Computed values

crystal	symmetry	case	method	remark	result	experiment
B4NAs2Sb	I-42m	at 0.5 GPa	hybrid DFT (HSE06)	-	theoretical Eg 1.89 eV	-
Rb₂K₂BeP₂	R3m, #160	-	r²SCAN+D3(BJ)-ATM	-	atomic volume 33.5 Å³/atom	-
SrMg5	P6/mmm	-	hybrid DFT (HSE06)	-	theoretical Eg 0.00 eV	-
Au₈Sn	I4/mmm, #139	using the Pt₈Sn cell parameters	DFT-PBEsol	without LO-TO splitting	maximum zone-center phonon frequency (no LO-TO splitting) 185 cm^-1	-
CaAlF₆	Fm3̄m, #225	-	mBEEF	-	formation enthalpy -3.39 eV/atom	-
MgGa4As4Se	R3m	-	M06-SX	-	theoretical minimum direct band gap 1.292 eV	-
NbSe₂Br₂	C2/m, #12	-	rVV10	-	lowest Γ-point phonon frequency excluding acoustic modes (imaginary reported as negative) 55.96 cm^-1	-
AgZn₅	P6̄2m, #189	-	BEEF-vdW	-	atomic volume 15.8 Å³/atom	-
Zr₃Hf₂TiGe₂Si	Amm2, #38	-	PET-OMat-S (machine-learned potential)	-	atomic volume 19.2 Å³/atom	-
Nb	Im-3m	-2% biaxial strain in the (001) plane	DFT (LDA)	-	atomic volume 17.0 Å³/atom	unstrained Nb (Im-3m): volume 18.07 Å³/atom (diffraction)
BaNaMg₂In₂	P3̄m1, #164	using the BaCaMg₂In₂ cell parameters	LAK	-	electronic DOS in a window of about ±0.2 eV centered on the Fermi energy 0.577 states/eV per atom	-
NaN₃	I4/mcm, #140	-	DFT (r2SCAN)	-	formation enthalpy -0.11 eV/atom	NaN3 (R-3m): formation enthalpy 22 kJ/mol (298 K)
Li2BeSi	F-43m	-	hybrid DFT (HSE06)	-	theoretical Eg 0.76 eV	-
TlCdAsCl₆	P312, #149	using the TlCdSbCl₆ cell parameters	hybrid DFT (HSE06)	-	theoretical Eg 3.96 eV	-
Pd₂NiSn	Fm3̄m, #225	using the Pd₂AgSn cell parameters	v2-sregTM	-	theoretical Eg 0.00 eV	-
Sn5GeSi4C2	Cm	-	DFT (r2SCAN)	-	length of lattice vector a 6.871 Å; lattice constant b 11.76 Å; lattice parameter c 6.870 Å; D_calc 5.097 g/cm^3; mean nearest-neighbour distance 2.178 Å; lattice angle β of the conventional cell 109.6 deg	-
TiNiPd₂	F222, #22	-	LAK	doubtful: it includes the strain energy of another functional's geometry	mixing energy relative to TiPd₃ and TiNi₃ in the I4/mmm structure 50.28 meV atom⁻¹	-
Cu2GaIn3	P-4m2	-	DFT (r2SCAN)	-	electronic DOS in a window of about ±0.2 eV centered on the Fermi energy 0.320 states/eV per atom; Drude ħω_p (rms average over x, y and z) 8.115 eV; unscreened plasma energy in the basal plane 8.174 eV; unscreened plasma frequency along c 7.996 eV; ρ0λ averaged over transport directions 9.680 10⁻¹⁶ Ω m²; basal-plane ρλ 9.565 10⁻¹⁶ Ω m²	-
NbCuSe₂	P6₃mc, #186	-	DFT (r2SCAN)	-	formation enthalpy -0.70 eV/atom	-
Mg5SeTe4	I-4m2	-	DFT (r2SCAN)	-	lowest Γ-point phonon frequency excluding acoustic modes (imaginary reported as negative) 41.55 cm^-1; mean clamped-ion dielectric constant 4.858; long-wavelength index of refraction (isotropic average) 2.204; signed birefringence (nε − nω) 0.004	-
Pd₃Cu₅	Cmmm, #65	+2.4% [001] uniaxial strain, lateral dimensions fixed	hybrid DFT (HSE06)	-	electronic DOS in a window of about ±0.2 eV centered on the Fermi energy 0.250 states/eV per atom; total energy per atom referenced to zero strain 4.513 meV atom⁻¹; uniaxial stress (tension positive) 4.584 GPa	-
NaCdIrH₆	F4̄3m, #216	-	HISS+SOC	-	atomic volume 9.3 Å³/atom	-
HfPtZn₂	Fm3̄m, #225	-	LAK	-	theoretical Eg 0.00 eV	-
PrNiC₂	Amm2, #38	-	MACE-MPA-0 (machine-learned potential)	-	formation enthalpy -0.31 eV/atom	-
Nb₂CrMn	Fm3̄m, #225	-	hybrid DFT (HSE06)	-	mean carrier speed at the Fermi energy 4.848 10⁵ m/s	-
Zn₄HgSeTe₄	I4̄, #82	-	r²SCAN+rVV10	doubtful: it includes the strain energy of another functional's geometry	formation enthalpy -0.50 eV/atom	-
Hg₄ZnS₄Se	R3m, #160	-	mBEEF	-	theoretical Eg 0.17 eV	-
γ′-Co₄N	-	-	optB86b-vdW	without LO-TO splitting	maximum zone-center phonon frequency (no LO-TO splitting) 652 cm^-1	-
RhIn2	Cmc21	-3% uniaxial strain along [001]	MS-B86bl	-	theoretical Eg 0.00 eV	-
RhCu₃	Pmmm, #47	-	PBEsol+DMFT	-	largest long-lived d-shell local moment in the paramagnetic state 0.217 μ_B; max. instantaneous d moment 1.167 μ_B; ratio of the quasiparticle effective mass to the band mass 1.230	-
CrNi₅	F4̄3m, #216	-	PBEsol+SOC	not the ground state	electronic DOS in a window of about ±0.2 eV centered on the Fermi energy 2.071 states/eV per atom; largest on-site spin moment 2.444 μ_B; magnitude of the largest atomic orbital magnetic moment 0.083 μ_B	-
Zr₅NbC₂N₄	Amm2, #38	-	MACE-MPA-0 (machine-learned potential)	without LO-TO splitting	maximum zone-center phonon frequency (no LO-TO splitting) 595 cm^-1	-